Calculated properties

Crystal; Symmetry; Case; observed; Method; Remark; Result
Ba2SiSe4; Ama2; neutral Ba vacancy (VBa) (8-fold site), 28-site supercell; -; HSE06; doubtful: a label or description may not fit the structure that was computed; "calculated widest DOS gap near the Fermi level E_F 2.562 eV; calculated energy separation between the highest filled and lowest empty states 0.000 eV; net spin magnetisation per cell 2 μ_B; largest local magnetic moment (spin contribution) 0.439 μ_B"
KLi2F3; I4/mmm; neutral Li vacancy (VLi), 54-site supercell; -; PBEsol; -; "calculated widest DOS gap near the Fermi level E_F 6.981 eV; calculated energy separation between the highest filled and lowest empty states 0.000 eV"
2H delafossite silver aluminate; -; Pd incorporated on the Al sublattice (PdAl), on 1 of 8 sublattice sites; undoped AgAlO2 (Pna21): band gap = 2.8 eV (powder); AM05; -; "calculated widest DOS gap near the Fermi level E_F 0.922 eV; calculated energy separation between the highest filled and lowest empty states 0.000 eV"
MgBeSe2; I-42d; As incorporated on the Se sublattice (AsSe), on 1 of 16 sublattice sites; -; HSE06; -; "calculated widest DOS gap near the Fermi level E_F 1.924 eV; calculated energy separation between the highest filled and lowest empty states 1.083 eV; net spin magnetisation per cell 1 μ_B; largest local magnetic moment (spin contribution) 0.337 μ_B"
HfTi5N4O6; Cm; -; -; GW (G₀W₀@r2SCAN); -; "calculated widest DOS gap near the Fermi level E_F 2.938 eV; calculated energy separation between the highest filled and lowest empty states 2.938 eV"
AgCuCdSiSe4; I-4; Bi substituting for Cd, 1 in 4; -; HSE06; -; "calculated widest DOS gap near the Fermi level E_F 0.396 eV; calculated energy separation between the highest filled and lowest empty states 0.000 eV"
HInO2; P2_13; Tl incorporated on the In sublattice (TlIn), on 1 of 8 sublattice sites; HInO2 (Pmn21): optical gap = 3.7 eV (at an unstated temperature, by diffuse reflectance, on a powder); HISS; -; "calculated widest DOS gap near the Fermi level E_F 4.053 eV; calculated energy separation between the highest filled and lowest empty states 4.053 eV"
GaAl4B3N8; Cm; neutral Al vacancy (site 4 of 4), 32-atom cell; -; r2SCAN+D4; -; "calculated widest DOS gap near the Fermi level E_F 2.792 eV; calculated energy separation between the highest filled and lowest empty states 0.142 eV"